* MgAg2GeO4 (I-4): HSE06 hybrid DFT lattice thermal conductivity in its best direction at 300 K by the Boltzmann equation in HSE06 1.07 W/(m K)
* Ir7Fe (Fm-3m), (331) slab: r2SCAN meta-GGA surface energy 2.83 J/m2
* CaFe2O4-type Y2SrO4, temperature: 300: Boltzmann equation in PBEsol mean lattice thermal conductivity at 300 K by the Boltzmann equation in PBEsol 3.90 W/(m K), lattice thermal conductivity in its worst direction at 300 K by the Boltzmann equation in PBEsol 2.62 W/(m K), ratio of the best direction's lattice thermal conductivity to the worst's at 300 K by the Boltzmann equation in PBEsol 2.41, mean width of the phonons, as a share of their frequency, at 300 K by the Boltzmann equation in PBEsol 2.70 %, share of the lattice thermal conductivity that is tunnelling between modes at 300 K by the Boltzmann equation in PBEsol 12.00 %; vs experiment: thermal conductivity = 7.6 W/(m K) (polycrystal, 99% dense, 300 K, laser flash with DSC heat capacity)
* AlKSb4 (Pnma): r2SCAN meta-GGA lattice thermal conductivity along a at 300 K by the Boltzmann equation in r2SCAN 0.66 W/(m K), lattice thermal conductivity along b at 300 K by the Boltzmann equation in r2SCAN 2.92 W/(m K), lattice thermal conductivity along c at 300 K by the Boltzmann equation in r2SCAN 0.70 W/(m K), free path beyond which half of the heat is carried at 300 K by the Boltzmann equation in r2SCAN 14.5 nm, mean lattice thermal conductivity with one isotope of each element at 300 K by the Boltzmann equation in r2SCAN 1.44 W/(m K), share of the heat-carrying phonons' scattering that is by four-phonon collisions at 300 K by the Boltzmann equation in r2SCAN 14.7 %
* PbCu2Er2 (P4/mbm): r2SCAN meta-GGA ratio of the second-greatest to the greatest of the three principal plasma energies 0.48, share of sunlight that a flat surface absorbs 39 %, transmittance of daylight through a film 200 nm thick 0.00 %, plasmonic quality −ε1/ε2 at 555 nm 0.00, reflectance at 555 nm 55 %, contrast of the reflectance between polarisations at 555 nm 3 points
* K3Nb3O12B2 (P31m): r2SCAN meta-GGA bulk modulus 125 GPa
* LaVO4 (P21/c), temperature: 900, bands: hse06, carriers: electrons, doping: 19: perturbation theory (r²SCAN) electronic permittivity, as AMSET was given it 4.2
* Fe2BiO (I41/amd): r2SCAN meta-GGA width of the hyperbolic range of photon energy 0.00 eV, chroma C* 4, lightness L* 80.4, redness a* 1, yellowness b* -4, least plasma energy over polarisations 1.50 eV
* Hf2CSe (P63/mmc): r²SCAN+rVV10 net magnetic moment 0.00 μB/atom
* Al4LuLa (R-3m): r²SCAN+rVV10 shear modulus 59 GPa, Young's modulus 142 GPa
* NiLa2Si (Pmc21): r²SCAN+rVV10 bulk modulus 66 GPa
* CuZr4Ge (P4/mcc), spin-orbit: if heavy: linear response in r²SCAN electron-phonon coupling λ 0.93